DFT results

Cu5 Rh1 (No. 12), (010)-oriented surface, 7.3 Å thick film
functional: r2SCAN+SOC
E_vac − E_F: 4.71 eV

Ge1 Sc1 Zn2 (No. 123)
functional: LDA
DOS within ~0.4 eV of E_F: 0.314 states/eV per atom

Bi1 Ca2 La1 O6 (No. 148), (11-20)-oriented surface, 9.0 Å thick film
functional: PBEsol+D3(BJ)
remark: doubtful: it includes the strain energy of another functional's geometry
surface energy σ: 1.33 J/m^2

Ag2CO3 (silver carbonate) (No. 11)
functional: HSE06
calculated largest E_g near the Fermi energy: 1.899 eV
calculated electronic gap between occupied and empty levels: 1.899 eV
expt.: band gap = 2.36 eV (monoclinic, powder, UV-vis diffuse reflectance)

ZrTiPd (I4mm), Hf substituting for Ti, 1 in 9
functional: r2SCAN
DOS within ~0.4 eV of E_F: 0.741 states/eV per atom

Ga4 In1 N5 (No. 8), Mn substituting for Ga (site 3 of 4), 1 out of 12
functional: r2SCAN
net spin magnetization integrated over the cell: 4 Bohr magnetons
maximum local spin moment: 3.333 Bohr magnetons

Pb3 S4 Se2 Sn3 (No. 156), neutral Se-site vacancy (next to 3 Pb and 3 Sn), 36 atoms/cell
functional: r2SCAN
mean outward displacement of first-shell atoms from the defect site: -0.200 Å

Ga2 Ge2 O7 (No. 12), (010)-oriented surface, 8.5 Å thick film
functional: HSE06
nearest-neighbor distance averaged over all atoms: 1.775 Å
geometric slab thickness excluding atomic radii: 7.401 Å
closest atom–atom distance: 1.726 Å